First-principles data

1. FePt$_2$Ni$_9$ (space group P4/mmm), +3% (110) biaxial strain, out-of-plane dimension fixed: DFT-PBEsol density of states within about 0.4 eV of the Fermi level 1.323 states/eV per atom, spin polarisation near the Fermi level -54.36 %, largest spin moment on one atom 2.899 μB, energy relative to the unstrained cell 31.29 meV/atom, mean in-plane stress, positive in tension 13.95 GPa
2. LaAgO2 (space group R-3m), -1% uniaxial strain along [0001]: DFT (LDA) computed band gap 2.9 eV
3. HfPtZr2Te8, sheet: AM05 work function 4.6 eV
4. TiPtSi$_2$ (space group P4/mmm): DFT-PBE lowest optical phonon at the zone centre (negative if imaginary) 49.17 cm⁻¹
5. SnGe3O8 (space group C2/m), -1% uniaxial strain along [001]: DFT-PBEsol computed band gap 1.6 eV
6. TaNbGa$_6$ (space group P4/mmm), -1.5% biaxial strain parallel to (001): DFT-r2SCAN strain normal to the (001) plane 0.665 %
7. W$_2$Ti$_2$S$_7$Se (space group Pm): PBE+D3(BJ) density of states within about 0.4 eV of the Fermi level 0.505 states/eV per atom
8. SbGa$_4$AlN$_6$ (space group P3m1): DFT (LDA) (remark: doubtful: it includes the strain energy of another functional's geometry) formation energy -0.6 eV per atom
9. W2F5 (space group P4/mmm): DFT-PBE volume 18 Å³ per atom
10. TaGeSi (space group I4mm): MACE-MPA-0 (machine-learned potential) formation energy -0.3 eV per atom
11. La₄CdOS₆ (space group P6₃mc): DFT-r2SCAN bulk modulus 74 GPa
12. WVS₂Se₂ (space group P6̄m2): PBE+D3(BJ) magnetic moment 0.1 μB per atom
13. AuAg$_5$Cl$_6$ (space group R3): PET-OMat-S (machine-learned potential) volume 27 Å³ per atom
14. rock-salt InN: WC volume 13 Å³ per atom; vs measured: InN (P63mc): volume = 15.39 Å³/atom (diffraction)
15. MnTiO$_3$-II, under 8 GPa: DFT-r2SCAN (remark: doubtful) hole mass (harmonic mean over directions) 4.338 m_e
16. ScCd$_3$Ag$_4$ (space group Im$\bar{3}$m): DFT (LDA) density of states at the Fermi level 0.514 states/eV per atom